Simulation summary

ordered In₀.₅Ga₀.₅N in #115 | DFT (LDA) | elastic constant C33: 235.3 GPa | elastic constant C44: 109.7 GPa | Poisson's ratio (Hill average): 0.303 | Vickers hardness (empirical estimate): 11.65 GPa | longitudinal speed of sound in a polycrystal: 6.342 km/s | transverse speed of sound in a polycrystal: 3.370 km/s
2H-MoTe₂ in #194 | rev-vdW-DF2 | elastic constant C33: 46.79 GPa | elastic constant C44: 20.70 GPa | Poisson's ratio (Hill average): 0.193; vs measured: C33 54 GPa (Raman interlayer breathing mode frequencies), C44 25 GPa (Raman interlayer shear mode frequencies)
LiBiO₃ in #161 | DFT (LDA) | elastic constant C33: 155.6 GPa | elastic constant C44: 77.33 GPa | Poisson's ratio (Hill average): 0.226 | longitudinal speed of sound in a polycrystal: 4.870 km/s | transverse speed of sound in a polycrystal: 2.898 km/s | elastic Debye temperature: 423.9 K
SrMg₂N₂ in #164 | DFT-PBE | elastic constant C33: 178.7 GPa | elastic constant C44: 78.18 GPa
NaLaSn₂O₆ in #123 | DFT-PBEsol | elastic constant C33: 295.0 GPa | elastic constant C44: 62.65 GPa | Poisson's ratio (Hill average): 0.287 | longitudinal speed of sound in a polycrystal: 6.524 km/s | transverse speed of sound in a polycrystal: 3.568 km/s | elastic Debye temperature: 501.1 K
ilmenite-type ZnGeO3 in R-3 | DFT-PBEsol | elastic constant C33: 262.4 GPa | elastic constant C44: 25.80 GPa
BaCd₂Sb₂ in #164 | vdW-DF | elastic constant C33: 53.25 GPa | elastic constant C44: 11.76 GPa | Poisson's ratio (Hill average): 0.298 | longitudinal speed of sound in a polycrystal: 3.067 km/s | transverse speed of sound in a polycrystal: 1.645 km/s | elastic Debye temperature: 166.4 K
CdZn₂Se₃ in #156 | DFT-r2SCAN | elastic constant C33: 111.8 GPa | elastic constant C44: 19.97 GPa | Poisson's ratio (Hill average): 0.326 | longitudinal speed of sound in a polycrystal: 4.098 km/s | transverse speed of sound in a polycrystal: 2.083 km/s | elastic Debye temperature: 239.2 K
ordered Ga₀.₅Al₀.₅As₀.₅Sb₀.₅ in #160 | DFT-PBE | elastic constant C33: 112.3 GPa | elastic constant C44: 29.49 GPa
Al₃P₂Sb in #156, in the Ga₃P₂Sb lattice | DFT-PBE | elastic constant C33: 138.8 GPa | elastic constant C44: 33.61 GPa | Poisson's ratio (Hill average): 0.257 | longitudinal speed of sound in a polycrystal: 6.207 km/s | transverse speed of sound in a polycrystal: 3.548 km/s | elastic Debye temperature: 408.3 K
GaPO₄ in #82 | DFT (LDA) | elastic constant C33: 62.45 GPa | elastic constant C44: 21.02 GPa | Poisson's ratio (Hill average): 0.225 | longitudinal speed of sound in a polycrystal: 3.910 km/s | transverse speed of sound in a polycrystal: 2.328 km/s | elastic Debye temperature: 318.2 K
In₂AlSb₃ in #156 | DFT-r2SCAN | elastic constant C33: 92.24 GPa | elastic constant C44: 22.33 GPa | Poisson's ratio (Hill average): 0.273 | Vickers hardness (empirical estimate): 3.824 GPa | longitudinal speed of sound in a polycrystal: 3.958 km/s | transverse speed of sound in a polycrystal: 2.212 km/s
LaIrGe in #109, in the LaAlGe lattice | DFT-PBEsol | elastic constant C33: 160.1 GPa | elastic constant C44: 16.58 GPa | Poisson's ratio (Hill average): 0.405 | longitudinal speed of sound in a polycrystal: 3.591 km/s | transverse speed of sound in a polycrystal: 1.437 km/s | elastic Debye temperature: 170.8 K
BaSnO2 in P4mm | DFT (LDA) | elastic constant C33: 63.24 GPa | elastic constant C44: 44.33 GPa | Poisson's ratio (Hill average): 0.292
CsO₃Cl in #160 | DFT-PBEsol | elastic constant C33: 16.04 GPa | elastic constant C44: 8.29 GPa | Poisson's ratio (Hill average): 0.272 | longitudinal speed of sound in a polycrystal: 2.665 km/s | transverse speed of sound in a polycrystal: 1.492 km/s | elastic Debye temperature: 183.6 K
AlN | DFT-r2SCAN | elastic constant C33: 384.6 GPa | elastic constant C44: 123.3 GPa | Poisson's ratio (Hill average): 0.239 | Vickers hardness (empirical estimate): 20.06 GPa | longitudinal speed of sound in a polycrystal: 10.89 km/s | transverse speed of sound in a polycrystal: 6.373 km/s; vs measured: C33 395 GPa (hexagonal, single crystal, 298 K), C44 118 GPa, Poisson's ratio 0.239 (wurtzite), Knoop hardness 12 GPa (295 K), longitudinal speed of sound 10.4 km/s, transverse speed of sound 6333 m/s (wurtzite)
InP in #166 | DFT (LDA) | elastic constant C33: 151.8 GPa | elastic constant C44: 26.90 GPa
CdI2-type MgI₂ | DFT (LDA) | elastic constant C33: 25.15 GPa | elastic constant C44: 7.09 GPa | Poisson's ratio (Hill average): 0.256
wurtzite CdSe in P63mc | DFT-PBEsol | elastic constant C33: 82.18 GPa | elastic constant C44: 12.67 GPa | Poisson's ratio (Hill average): 0.370 | longitudinal speed of sound in a polycrystal: 3.574 km/s | transverse speed of sound in a polycrystal: 1.623 km/s | elastic Debye temperature: 178.8 K; vs measured: C33 84.51 GPa (single crystal, 298 K), C44 13 GPa, Poisson's ratio 0.37, longitudinal speed of sound 3.86 km/s (single crystal, 300 K, piezoelectrically active mode), transverse speed of sound 1540 m/s, or 1.54 km/s (hexagonal, class 6mm, piezoelectrically stiffened shear mode v4D), Debye temperature 180 K
ordered GaTe₀.₅Se₀.₅ in #160 | DFT (LDA) | elastic constant C33: 31.66 GPa | elastic constant C44: 9.27 GPa | Poisson's ratio (Hill average): 0.255
ordered Mg₀.₅Zn₀.₅HfO₃ in #146 | r²SCAN+rVV10 | elastic constant C33: 242.3 GPa | elastic constant C44: 56.70 GPa | Poisson's ratio (Hill average): 0.324 | longitudinal speed of sound in a polycrystal: 5.758 km/s | transverse speed of sound in a polycrystal: 2.939 km/s | elastic Debye temperature: 435.6 K
NbW₂MoS₈ in #187 | GFN1-xTB (tight binding) | elastic constant C33: 88.13 GPa | elastic constant C44: 7.19 GPa
ordered CuGa₀.₅Al₀.₅O₂ in #164 | DFT-PBEsol | elastic constant C33: 539.1 GPa | elastic constant C44: 33.55 GPa
wurtzite AlAs in #186, in the GaAs lattice | DFT-PBE | elastic constant C33: 138.3 GPa | elastic constant C44: 31.72 GPa | longitudinal speed of sound in a polycrystal: 5.715 km/s | transverse speed of sound in a polycrystal: 3.288 km/s | elastic Debye temperature: 378.3 K; vs measured: unstrained AlAs (F-43m): longitudinal speed of sound 5.7 km/s (approximate, derived from GaAs/AlAs superlattice line frequencies with elastic model, along growth axis, Raman folded acoustic phonons); unstrained AlAs (sphalerite, F-43m): Debye temperature 417 K
1T-PtSe2 in P-3m1 | optB88-vdW (remark: doubtful: it relaxed to a cell whose proportions differ from the given one's by over 8%) | elastic constant C33: 30.73 GPa | elastic constant C44: 18.87 GPa; vs measured: PtSe2 (layered, P-3m1): C33 31.8 GPa (film, low-frequency Raman and coherent phonon spectroscopy)
PbSnO₂ in #99 | rev-vdW-DF2 | elastic constant C33: 28.95 GPa | elastic constant C44: 23.13 GPa | Poisson's ratio (Hill average): 0.268
SnSrHf₂O₆ in #123, under 3 GPa pressure | DFT-PBE | elastic constant C33: 358.6 GPa | elastic constant C44: 71.83 GPa
ordered Cd₀.₇₅Hg₀.₂₅S₀.₇₅Se₀.₂₅ in #156 | DFT (LDA) | elastic constant C33: 96.07 GPa | elastic constant C44: 13.07 GPa | Poisson's ratio (Hill average): 0.389 | longitudinal speed of sound in a polycrystal: 3.793 km/s | transverse speed of sound in a polycrystal: 1.618 km/s | elastic Debye temperature: 185.5 K
GeSi₅ in #156 | DFT-PBE | elastic constant C33: 181.5 GPa | elastic constant C44: 55.56 GPa | Poisson's ratio (Hill average): 0.207 | Vickers hardness (empirical estimate): 9.252 GPa | longitudinal speed of sound in a polycrystal: 7.672 km/s | transverse speed of sound in a polycrystal: 4.663 km/s
MoTi2N3 in P-3m1 | DFT-PBE | elastic constant C33: 441.3 GPa | elastic constant C44: 189.0 GPa | Poisson's ratio (Hill average): 0.288 | longitudinal speed of sound in a polycrystal: 8.600 km/s | transverse speed of sound in a polycrystal: 4.690 km/s | elastic Debye temperature: 728.8 K
Li₂SrGa₂ in #139 | DFT-PBEsol | elastic constant C33: 61.93 GPa | elastic constant C44: 13.58 GPa
ordered Zr₀.₅Hf₀.₅C in #123 | DFT-r2SCAN | elastic constant C33: 495.4 GPa | elastic constant C44: 176.5 GPa | Poisson's ratio (Hill average): 0.195 | longitudinal speed of sound in a polycrystal: 7.100 km/s | transverse speed of sound in a polycrystal: 4.371 km/s | elastic Debye temperature: 614.1 K